First-principles data

| formula | space group | method | remark | highest zone-center phonon frequency [cm⁻¹] | measured |
|---|---|---|---|---|---|
| zinc-blende GaP | F-43m | RPBE+D4 | without LO-TO splitting | 371 | highest zone-centre phonon = 367 cm⁻¹ (zinc blende, Raman spectroscopy) |